Computed values

Crystal  Space group  Method  Result  expt.
LuH2O2Cl  P21/m  HSE06  cell parameter a 6.241 angstrom; lattice constant b 3.515 angstrom; cell length c 6.617 angstrom; D_calc 5.767 g cm⁻³; ⟨dNN⟩ 1.449 angstrom; interaxial angle β in the conventional cell 104.2 °  a = 6.184, b = 3.513, c = 6.551 Å (single crystal, 140 K, single-crystal X-ray diffraction, on the paper's own axes)
CdBe4SSe4  I-4m2, #119  HSE06  cell parameter a 3.691 angstrom; cell length c 27.08 angstrom; D_calc 4.468 g cm⁻³; ⟨dNN⟩ 2.250 angstrom  -